Computed values

At the HSE level, the (11-20) surface of YAuO2 (R-3m) (12.4 Å film) shows a theoretical direct gap E_g,dir of 3.530 eV.

At the LDA level, HfTiGe4 (#12) (remark: doubtful: it includes the strain energy of another functional's geometry) shows an E_form of -0.36 eV per atom.

According to optB86b-vdW, CaPd7 (Fm-3m) has a density of states N(E) averaged over approximately E_F ± 0.4 eV of 1.181 states/eV per atom.

According to r2SCAN+rVV10, a sheet of ZrTi2Sn2S10 (C2/m) (1 layer) has a theoretical band gap of 0.90 eV.

In the lab, NaVO3 (C2/c) shows a band gap of 3.1 eV (powder, 295 K, diffuse reflectance). At the HSE level, α-sodium metavanadate shows a theoretical maximum bandgap in the neighbourhood of the Fermi energy of 4.870 eV and a theoretical highest occupied to lowest unoccupied eigenvalue gap of 4.870 eV.

According to GGA-PBEsol, the Si(B) defect in Eu3B2O6 (#167) (1 in 8) has a unit-cell parameter a of 8.953 Å, a c-axis length of 12.11 Å, an average bond length at the dopant site (3 nearest neighbors) of 1.688 Å and a relative change in volume per atom of -0.939 %.

At the GGA-PBEsol level, NaCaYF6 (P3) shows a unit-cell parameter a of 5.962 Å and a c-axis length of 3.526 Å.

According to HSE, Rb2LiLuCl6 (#225) has a theoretical maximum bandgap in the neighbourhood of the Fermi energy of 6.752 eV and a theoretical highest occupied to lowest unoccupied eigenvalue gap of 6.752 eV.

According to GGA-PBEsol, the Sc2W2C3(001) surface (#12) (15.5 Å film) has a theoretical band gap of 0.00 eV.

According to r2SCAN+D4, HgZn2S3 (Cmc21) has a cell volume per atom of 21.3 A^3/atom.

According to vdW-DF2, vanadium(III) chloride (#148) has a magnetic moment of 0.50 Bohr magnetons per atom.

According to GGA-PBEsol, RbNbI4Cl2 (P-1) has an E_form of -1.11 eV per atom.

At the PBEsol+SOC level, the RuCo2CuAl4(100) surface (#139) (3.9 Å film) (remark: doubtful) shows a density of states N(E) averaged over approximately E_F ± 0.2 eV of 0.978 states/eV per atom.

According to r2SCAN+rVV10, MnPd2O6 (#162) has a B_0 of 83 GPa.

According to HSE, LaY3Si4 (#8) has a density of states N(E) averaged over approximately E_F ± 0.4 eV of 0.495 states/eV per atom.

At the GGA-PBEsol level, Cs6BiSbTe6 (#160) shows a harmonic mean of the directional hole effective masses of 1.244 m_e and a ΔE_mix vs. R3m Cs3SbTe3 and R3m Cs3BiTe3 of 0.524 meV atom⁻¹.

According to r²SCAN, MgIrLi2 (#69) has a unit-cell parameter a of 5.399 Å, a lattice parameter b of 5.401 Å, a c-axis length of 7.944 Å, a density of 6.606 g/cc, an average nearest-neighbor distance ⟨d_NN⟩ of 2.700 Å and a mean Li–neighbor distance (12 nearest neighbors) of 2.737 Å.

According to HSEsol, the neutral Va(Cd) defect in a sheet of VCdI4 (36-atom cell) has a theoretical maximum bandgap in the neighbourhood of the Fermi energy of 0.817 eV, a net spin magnetization integrated over the cell of 16 Bohr magnetons and a maximum atom-resolved spin moment of 2.816 Bohr magnetons.

According to r²SCAN, vanadium substituting for Ge in thortveitite-type scandium pyrogermanate (12.5% V) has a net spin magnetization integrated over the cell of 1 Bohr magnetons and a maximum atom-resolved spin moment of 0.778 Bohr magnetons.

At the MS0 level, the Cs2PbBrI3(100) surface (#71) (8.8 Å film) shows a theoretical direct gap E_g,dir of 2.039 eV.

At the HSE level, the (10-10) surface of Sc3NiAu2 (P-3m1) (12.1 Å film) shows a density of states N(E) averaged over approximately E_F ± 0.2 eV of 0.556 states/eV per atom.

According to rMS-RPBEl, the neutral Ca(Pt) defect (next to 2 Ca and 5 La) in CaLa3Pt2 (#26) (24-atom cell) has a density of states N(E) averaged over approximately E_F ± 0.4 eV of 0.952 states/eV per atom.

According to GGA-PBEsol, the Co7Pt6(10-11) surface (#166) (12.1 Å film) has a work function Φ of 5.08 eV.

According to LDA, Te substituting for S (site 1 of 3) in HfSn3S4Se4 (P1) (1 in 12) has a theoretical highest occupied to lowest unoccupied eigenvalue gap of 0.145 eV.

According to r²SCAN, the Sn(Al) defect in CoNiCuAl (#216) (1 in 8) has a density of states N(E) averaged over approximately E_F ± 0.4 eV of 0.753 states/eV per atom.

According to r²SCAN, the Sr2ScSbO6(010) surface (#14) (11.4 Å film) has an ionization potential of 6.28 eV.

At the r²SCAN level, a neutral Ag-on-Pt antisite in Y2PtAg (P4/mmm) (32-atom cell) shows a mean outward relaxation of the nearest neighbours around the defect of 0.069 Å and a largest displacement of a host atom of 0.089 Å.

According to HSE, the neutral H(i) defect in Sc4BiSe3 (#47) (32-atom cell, from the pure elements) (remark: doubtful: it includes the strain energy of another functional's geometry) has a formation enthalpy of 0.07 eV.

At the r²SCAN level, the neutral Va(Zn) defect (site 1 of 4) in Cd2Zn4SeTe5 (#1) (24-atom cell, from the pure elements) shows a formation enthalpy of 2.59 eV.

At the r2SCAN+SOC level, Hf2Ta3VC6 (#12) (remark: doubtful: it includes the strain energy of another functional's geometry) shows an E_form of -0.83 eV per atom.

According to BEEF-vdW, the Zn(Fe) defect in Sr3Fe3Si2SbO14 (#150) (1 in 6) (remark: not the ground state; doubtful: it includes the strain energy of another functional's geometry) has a substitution energy of 0.73 eV.

At the r²SCAN level, the NaMn3O6(010) surface (#12) (16.9 Å film) shows a magnetic moment of 0.91 Bohr magnetons per atom.